## delta-gallium(II) selenide (P6<sub>3</sub>mc), two-dimensional crystal, 3 layers
DFT-LDA results
directionally averaged hole effective mass (harmonic mean): 2.316 m_e

## Sn2SiGe3 (Cm)
SevenNet-l3i5 (machine-learned potential) results
Debye temperature (elastic): 234.0 K

## monoclinic lanthanum orthoborate (0 1 0), 10.3 Å film
CHGNet 0.3.0 (machine-learned potential) results
E<sub>surf</sub>: 0.77 J m-2

## Mg<sub>2</sub>ZnCdW<sub>4</sub>O<sub>16</sub> (C2)
MACE-MPA-0 (machine-learned potential) results
bulk modulus K: 122 GPa

## GaAlTe<sub>2</sub> (gallium aluminum telluride) (P3m1), two-dimensional crystal, 3 layers
PBE+D3(BJ) results
remark: doubtful
ionization potential (IP): 4.91 eV

## chalcopyrite copper aluminum sulfide (1 1 0) (I-42d), 3.8 Å film
r2SCAN+D3(BJ) results
remark: doubtful: it includes the strain energy of another functional's geometry
E<sub>surf</sub>: 0.66 J m-2

## wurtzite gallium(III) phosphide (10-10) (P6<sub>3</sub>mc), 13.4 Å film
SCAN results
CBM depth below vacuum: 3.88 eV
experimental value: GaP (F-43m): electron affinity 4 eV (300 K)

## HfTiNb<sub>2</sub>O<sub>8</sub> (hafnium titanium niobium oxide) (C222)
DFT (PBE) results
density of electronic states g(E) within roughly 0.4 eV on either side of the Fermi level: 0.463 states/eV per atom
DOS spin polarization near E<sub>F</sub>: 50.89 %
largest local spin magnetic moment μ<sub>spin</sub>: 0.635 μB
mixing energy relative to HfTi<sub>3</sub>O<sub>8</sub> and HfNb<sub>3</sub>O<sub>8</sub> in the C222 structure: -39.25 meV per atom

## Ba<sub>2</sub>Si (dibarium silicide) (Fm-3m)
r2SCAN meta-GGA results
formation energy: -0.40 eV/atom
experimental value: Ba2Si (Pnma): formation enthalpy -107 kJ/mol (powder, Knudsen effusion vapour pressures)

## Mg<sub>5</sub>ZnSe<sub>6</sub> (magnesium zinc selenide) (Cmmm), bromine-for-selenium substitution (Br<sub>Se</sub>) (site 4 of 4), 8.33% Br
DFT (PBE) results
calculated max. energy gap near E<sub>F</sub>: 0.740 eV
calculated highest occupied to lowest unoccupied eigenvalue gap: 0.000 eV

## CdZnO2 (R3m), (11-20) surface, 3.4 Å film
PBE+D3(BJ) results
CBM depth below vacuum: 4.04 eV

## β-tin elemental silicon (0 0 1) (I4<sub>1</sub>/amd), 8.6 Å film
DFT-LDA results
remark: doubtful
density of electronic states g(E) within roughly 0.2 eV on either side of the Fermi level: 0.526 states/eV per atom

## Al7As4Sb3 (R3m)
HSE06@PBE results
calculated max. energy gap near E<sub>F</sub>: 1.145 eV
calculated highest occupied to lowest unoccupied eigenvalue gap: 1.145 eV
experimental value: Al7As4Sb3 (alloy, F-43m): band gap 1.64 eV (film, photocurrent spectrum)

## WMoSe4 (Pmmn), sheet, 3 layers
PBE0@PBE results
calculated E<sub>gap</sub>: 2.14 eV
experimental value: Mo0.5W0.5Se2 (monolayer, P63/mmc): optical gap 1.65 eV (monolayer, 12 K, photoluminescence)

## Mg<sub>2</sub>GaAl<sub>3</sub>O<sub>8</sub> (magnesium gallium aluminum oxide) (P1)
r2SCAN meta-GGA results
lattice parameter a: 3.100 Å
b-axis lattice constant: 5.375 Å
cell length c: 8.575 Å

## thortveitite (scandium pyrosilicate), (1 1 0) surface, 10.2 Å film
DFT (PBEsol) results
CBM depth below vacuum: 3.03 eV